First-principles data

[DFT (LDA)] Mo1 Se4 W1, 2D sheet, in-plane strain: +3%, biaxial: mean in-plane 2D stress (positive = tensile) = 4.066 N/m
[DFT-PBEsol] C2 Nb1 Si1 (#160): electronic density of states near the Fermi level (within about 0.2 eV) = 0.458 states/eV per atom, ⟨v_F⟩ = 3.427 10⁵ m/s
[PET-OMat-S (machine-learned potential)] As1 Zr1 (#225): E_f = -1.09 eV/atom
[DFT (LDA)] W2SSe3, sheet, +1.6% uniaxial strain in its plane, at right angles to a shortest lattice vector (remark: doubtful): EA = 4.22 eV
[DFT (LDA)] LiInOTe (Pmm2), +1.6% biaxial strain in the (001) plane: longest O–X distance (X = first-shell neighbor) = 2.115 angstrom
[DFT-PBEsol] Al3 In1 P4 (#215), at the lattice parameters of InGa3P4: mean NN distance = 2.387 angstrom, ⟨d⟩ from the Al site to its 4 NNs = 2.370 angstrom
[DFT-PBEsol] Al1 In1 Se3 (#12), under uniaxial strain of +3% in the [100] direction: a-axis lattice constant = 16.82 angstrom, cell length b = 3.895 angstrom, c-axis lattice parameter = 7.577 angstrom, ρ = 5.202 g cm⁻³, mean NN distance = 2.553 angstrom, shortest center-to-vertex distance in the In coordination polyhedron = 2.549 angstrom
[DFT-PBEsol] Al1 Co2 Cu1 (#123): Drude plasma energy ħω_p along the c axis = 3.718 eV, ρ × λ (directional average) = 8.148 10⁻¹⁶ Ω m², ρ_0λ within the basal plane = 7.309 10⁻¹⁶ Ω m², ρ_0λ along c = 10.57 10⁻¹⁶ Ω m²
[PBE0] Cu3 Sc1 Se3 (#148), under biaxial strain of +3% in the (0001) plane, other dimensions fixed: calculated minimum direct band gap = 2.671 eV
[DFT (LDA)] P2 Ru1 Ta1 (#25), at the lattice parameters of TaNbP2: electronic density of states near the Fermi level (within about 0.2 eV) = 0.626 states/eV per atom
[SevenNet-0 (machine-learned potential)] GaAl2AsSb2 (P3m1), -1.5% biaxial strain in the (0001) plane: elastic strain energy = 3.448 meV/atom, average in-plane stress (tensile positive) = -1.349 GPa
[DFT-r2SCAN] Cd1 Ge1 O7 Si1 Sn1 (#1), under uniaxial strain of -2.4% in the [010] direction: a-axis lattice constant = 4.800 angstrom, cell length b = 5.355 angstrom, c-axis lattice parameter = 5.554 angstrom, ρ = 5.399 g cm⁻³, mean NN distance = 1.753 angstrom, shortest center-to-vertex distance in the O coordination polyhedron = 1.609 angstrom
[DFT-PBE] Co1 Fe1 (#11): electronic density of states near the Fermi level (within about 0.4 eV) = 0.891 states/eV per atom, electron spin polarization in an energy window around E_F = -57.88 %, maximum local spin moment = 2.586 Bohr magnetons [experimental value: Co1 Fe1 (CuZn type, Pm-3m): ordered moment 3 μB (for Fe, ordered state)]
[PBEsol+U] olivine LiMnPO4 (remark: not the ground state): directional harmonic mean hole mass ⟨1/m_h*⟩⁻¹ = 2.304 mₑ, maximum local spin moment = 4.673 Bohr magnetons [experimental value: ordered moment 4.29 μB (for Mn)]
[rev-vdW-DF2] B5 N6 Sb1 (#8): electron effective mass = 1.02 mₑ
[r2SCAN+rVV10] La2 O6 Pb1 Sn1 (#148): calculated minimum direct band gap = 3.060 eV
[DFT-PBEsol] LiZnPO4 (I-4), -2% uniaxial strain along [001]: a-axis lattice constant = 4.767 angstrom, c-axis lattice parameter = 7.272 angstrom, ρ = 3.363 g cm⁻³, mean NN distance = 1.672 angstrom, shortest center-to-vertex distance in the Li coordination polyhedron = 1.987 angstrom, longest Li–X distance (X = first-shell neighbor) = 1.987 angstrom
[DFT-r2SCAN] Se2 Ti1 (#205), under 2 GPa pressure (remark: doubtful: it includes the strain energy of another functional's geometry): enthalpy difference with respect to the octahedral 1T structure = 287.0 meV/atom
[vdW-DF-cx] Cu1 Zn1 (#166): electronic density of states near the Fermi level (within about 0.2 eV) = 0.273 states/eV per atom
[DFT-PBE] Ba2 O6 Ti1 Zr1 (#25), -0.75% equibiaxial strain in (001): elastic strain energy = 1.644 meV/atom, average in-plane stress (tensile positive) = -2.276 GPa
[BLYP] Nb2 O8 Ta1 V1 (#10): net spin moment = 0.20 μB per atom
[PET-OMat-S (machine-learned potential)] Co6 Ge3 Mg1 Si3 (#187), under biaxial strain of +2.4% in the (0001) plane, other dimensions fixed: elastic strain energy = 15.19 meV/atom, average in-plane stress (tensile positive) = 7.630 GPa
[DFT-PBEsol] Cu2 In1 S4 Sc1 (#82), -0.75% equibiaxial strain in (100): c-axis lattice parameter = 11.02 angstrom, ρ = 4.203 g cm⁻³, mean NN distance = 2.330 angstrom, shortest center-to-vertex distance in the S coordination polyhedron = 2.287 angstrom, longest S–X distance (X = first-shell neighbor) = 2.472 angstrom, strain along the (100) plane normal = 1.149 %
[GW (G0W0 from PBE)] Be4 S1 Se3 (#215): calculated energy band gap = 3.68 eV